formula & symmetry & case & functional & remark & result & expt. \\
\hline
hexagonal NbReS4 (niobium rhenium sulfide) & P-6m2, No. 187 & - & LDA & - & electronic density of states near the Fermi level (within about 0.2 eV) 0.749 states/eV per atom & - \\
tetragonal Nd2CuO4 (neodymium copper oxide) & I4/mmm, No. 139 & ε_[100] = +4.5%, uniaxial & r²SCAN & doubtful: the cells may be in different spin or electronic states, so their differences needn't come from the stated change & electronic density of states near the Fermi level (within about 0.2 eV) 0.335 states/eV per atom; spin polarization near the Fermi level 74.28 %; maximum spin magnetic moment on a single atom 2.615 μ_B & Nd2CuO4 (I4/mmm): ordered moment 1.3 μB (for Nd, roughly, at 0.4 K, by neutron scattering, on a single crystal) \\
tetragonal Mn-Pd-Ni compound Mn2Pd3Ni3 & P-4m2, No. 115 & - & LDA & - & electronic density of states near the Fermi level (within about 0.2 eV) 1.050 states/eV per atom; spin polarization near the Fermi level 7.76 %; maximum spin magnetic moment on a single atom 3.327 μ_B & - \\
Cs2Ba3Sr3 & R3m & +2% uniaxial strain along [0001], other dimensions held & GGA-PBE & - & electronic density of states near the Fermi level (within about 0.2 eV) 1.659 states/eV per atom; strain energy 1.096 meV atom⁻¹; uniaxial normal stress (compression negative) 0.315 GPa & - \\
Ni3Cu & I4/mmm & +3% uniaxial strain along [110] & GGA-PBEsol & - & electronic density of states near the Fermi level (within about 0.2 eV) 1.251 states/eV per atom; mean Fermi velocity ⟨v_F⟩ 2.144 10⁵ m/s; spin polarization near the Fermi level -69.98 %; maximum spin magnetic moment on a single atom 0.606 μ_B & - \\
hexagonal Co3Ti3GeSi2 & P-62m, No. 189 & biaxial ε_∥ = -1.6%, (0001) plane & GGA-PBE & - & electronic density of states near the Fermi level (within about 0.2 eV) 0.703 states/eV per atom; strain energy 6.693 meV atom⁻¹; average of the two in-plane principal stresses (tension taken as positive) -4.800 GPa & - \\
hexagonal ReWS2Te2 & P-6m2, No. 187 & - & r²SCAN & - & electronic density of states near the Fermi level (within about 0.2 eV) 0.302 states/eV per atom & - \\
Ni2AsSb & P-6m2 & at 2 GPa & r2SCAN+SOC & - & electronic density of states near the Fermi level (within about 0.2 eV) 0.432 states/eV per atom; mean Fermi velocity ⟨v_F⟩ 6.315 10⁵ m/s & - \\
tetragonal NbHfCN & P4/mmm, No. 123 & biaxial ε_∥ = +0.5%, (001) plane & LDA & - & electronic density of states near the Fermi level (within about 0.2 eV) 0.350 states/eV per atom; mean Fermi velocity ⟨v_F⟩ 8.023 10⁵ m/s & - \\
tetragonal FeSb2 (iron antimonide) & I4/mcm, No. 140 & ε_[001] = +1%, uniaxial & r²SCAN & - & electronic density of states near the Fermi level (within about 0.2 eV) 0.564 states/eV per atom; maximum spin magnetic moment on a single atom 2.394 μ_B & - \\
tetragonal GaH2F & P4/mmm, No. 123 & - & PW91 & - & electronic density of states near the Fermi level (within about 0.2 eV) 0.066 states/eV per atom; G_VRH 38.95 GPa; Hill Young's modulus E_H 96.78 GPa; elastic modulus C11 137.8 GPa; elastic modulus C12 11.19 GPa; elastic modulus C13 6.81 GPa & - \\
tetragonal Nb-W compound NbW & P4/nmm, No. 129 & - & PW91 & - & electronic density of states near the Fermi level (within about 0.2 eV) 0.637 states/eV per atom & - \\
2H-TaS2 & - & - & PBE+rVV10L & - & electronic density of states near the Fermi level (within about 0.2 eV) 0.751 states/eV per atom & - \\
rocksalt CrN & - & - & WC & not the ground state & electronic density of states near the Fermi level (within about 0.2 eV) 1.200 states/eV per atom; mean Fermi velocity ⟨v_F⟩ 2.414 10⁵ m/s; spin polarization near the Fermi level 58.64 %; maximum spin magnetic moment on a single atom 1.815 μ_B & ordered moment 2.4 μB (for Cr, in the orthorhombic phase below the Néel point, by neutron diffraction) \\
trigonal TiHgNSb & P3m1, No. 156 & - & GGA-PBEsol & doubtful & electronic density of states near the Fermi level (within about 0.2 eV) 0.122 states/eV per atom & - \\
monoclinic NiCoGeSi & P21, No. 4 & - & GGA-PBEsol & - & electronic density of states near the Fermi level (within about 0.2 eV) 0.447 states/eV per atom & - \\